DFT results

## ordered Zr0.25Ti0.75O2 (P2), at 5 GPa
PBEsol results
remark: without LO-TO splitting
highest optical phonon frequency at Γ: 813 cm⁻¹

## Sn4S2SeTe (Pm), (100) biaxial strain, ε = -0.5%
rev-vdW-DF2 results
unit-cell parameter a: 4.628 Å
cell length b: 4.140 Å
cell parameter along the c axis: 11.54 Å
mass density: 5.597 g/cc
mean nearest-neighbour (NN) spacing: 2.707 Å
smallest first-neighbour distance of sulfur: 2.619 Å

## Sb2TaReO8 (I-4)
r2SCAN results
density of states within about 0.4 eV of the Fermi energy: 0.190 states/eV per atom
spin polarization P close to the Fermi level: 52.68 %
maximum local spin moment: 0.115 Bohr magnetons

## ordered Ta0.5Nb0.5Al3 (P-6m2)
PBEsol results
density of states within about 0.2 eV of the Fermi energy: 0.477 states/eV per atom

## delafossite AgInO2
PBE+D3(BJ) results
atomic volume: 15.0 Å³/atom
experiment: volume 14.63 Å³/atom (diffraction)

## BaSrRu2O6 (Amm2)
SevenNet-0 (machine-learned potential) results
compression modulus: 136 GPa

## PdNi6Cu2Sn3 (P-3m1)
PET-MAD-S 1.6 (machine-learned potential) results
atomic volume: 13.3 Å³/atom

## MoHfP2 (P-3m1), +3.6% [11-20] uniaxial strain
LDA results
density of states within about 0.2 eV of the Fermi energy: 0.413 states/eV per atom
energy relative to the unstrained structure: 11.62 meV atom⁻¹
uniaxial stress (tension positive): 6.653 GPa

## WRe (Cmmm), (100) biaxial strain, ε = +2%
SevenNet-l3i5 (machine-learned potential) results
energy relative to the unstrained structure: 7.919 meV atom⁻¹
average in-plane stress (tensile positive): 4.119 GPa

## TaW3Mo2N6 (P3m1)
LDA results
density of states within about 0.4 eV of the Fermi energy: 0.505 states/eV per atom

## Li (Im-3m)
PBE results
elastic stiffness coefficient c44: 11.53 GPa
experiment: C44 8.8 GPa (298 K, EBSD-coupled nanoindentation)

## Mn2GaAl (Pmmm), spins ferromagnetic
PBE results
unit-cell parameter a: 2.735 Å
cell length b: 3.581 Å
cell parameter along the c axis: 5.461 Å
mass density: 6.413 g/cc
mean nearest-neighbour (NN) spacing: 2.633 Å